formula, space group, system, method, theoretical smallest valence-to-conduction band gap at the same k-point [eV], expt.
α-cristobalite SiO2, P41212, "(001) surface, 15.8 Å film", DFT (PBEsol), 3.827, "bulk SiO2 (P42/mnm): optical gap = 8.75 eV (single crystal, 290 K, optical absorption threshold)"
Ca4SiGe, P4/mmm, -, PBE0@PBE, 1.738, -